Compound & Symmetry & Case & Functional & Remark & Average volume per atom [Å3/atom] & experiment \\
\hline
MgSnTe2 & P4/mmm & - & PBE & - & 30.0 & - \\
anhydrite (CaSO4) & Cmcm & +1.6% uniaxial strain along [100] & r²SCAN & - & 12.8 & unstrained CaSO4 (Cmcm): volume = 12.72 Å³/atom (diffraction) \\
ordered InAs$_{0.5}$Sb$_{0.5}$ & P3m1 & - & PBEsol & - & 31.4 & - \\
TaBiSn$_2$O$_6$ & I4/m & - & SevenNet-0 (machine-learned potential) & - & 15.2 & - \\
2H-CuGaO2 & P63/mmc & +1% biaxial strain in the (0001) plane & PET-MAD-S 1.6 (machine-learned potential) & - & 11.1 & unstrained CuGaO2 (R-3m): volume = 11.32 Å³/atom (diffraction) \\
ordered GaP$_{0.5}$As$_{0.5}$ & P3m1 & - & PBE & - & 22.3 & - \\
ordered Sc$_{0.5}$Ga$_{0.5}$N & P3m1 & under biaxial strain of +1.5% in the (11$\bar{2}$0) plane & MACE-MPA-0 (machine-learned potential) & - & 13.3 & - \\
BeCd4Zn3Te8 & Pm & - & MACE-MPA-0+D3(BJ) (machine-learned potential) & - & 30.8 & - \\
In$_8$P$_6$AsSb & Cm & - & PET-MAD-S 1.6 (machine-learned potential) & - & 27.1 & - \\
Ru$_3$LaSi$_2$ & P6/mmm & under biaxial strain of +3% in the (0001) plane & PBE & - & 17.2 & unstrained Ru3LaSi2 (P63/m): volume = 16.55 Å³/atom (diffraction) \\
Ga$_2$NP & P3m1 & under biaxial strain of +3% in the (0001) plane & SevenNet-l3i5 (machine-learned potential) & - & 16.9 & - \\
MgZnO2 & Cm & +4.5% uniaxial strain along [001] & rigid-ion Morse (force field) & - & 12.0 & - \\
Mo$_2$S$_2$SeTe & P3m1 & [0001] axis strained uniaxially by -1% & PBE+D2 & - & 20.2 & - \\
CuSi$_2$ & I4/mcm & - & PET-OMat-S (machine-learned potential) & - & 14.0 & - \\
Ag6InSi & P4/mmm & - & r²SCAN & - & 17.5 & - \\
AlFeLa$_2$O$_6$ & P4/mmm & - & LDA & - & 10.6 & - \\
Ti$_2$CaGeO$_6$ & Fm$\bar{3}$m & at a pressure of 9 GPa & PBEsol & - & 10.9 & - \\
NbTi$_2$N$_3$ & Immm & - & PBEsol & - & 9.7 & - \\
ScInCu$_2$O$_4$ & P$\bar{3}$m1 & - & r²SCAN & - & 13.3 & - \\
Cu$_3$AsP$_2$Cl$_2$ & Fmm2 & at a pressure of 1.5 GPa & PET-OMAD-S (machine-learned potential) & - & 18.5 & - \\
In$_3$BiO$_6$ & R3 & under biaxial strain of -2% in the (11$\bar{2}$0) plane & PBEsol & - & 13.3 & - \\
InCuC$_2$O$_6$ & R$\bar{3}$ & under biaxial strain of +0.75% in the (0001) plane & PBEsol+D3(BJ) & - & 10.3 & - \\
Fe$_2$NaO$_3$ & P$\bar{3}$m1 & [1$\bar{1}$00] axis strained uniaxially by +1.5% & MACE-MPA-0 (machine-learned potential) & not the ground state & 11.2 & unstrained Fe2NaO3 (P-3m1): volume = 10.42 Å³/atom (diffraction) \\
ReMo$_3$S$_8$ & Pmm2 & [001] axis strained uniaxially by -0.5% & GFN1-xTB (tight binding) & doubtful: it relaxed to a cell whose proportions differ from the given one's by over 8% & 17.7 & - \\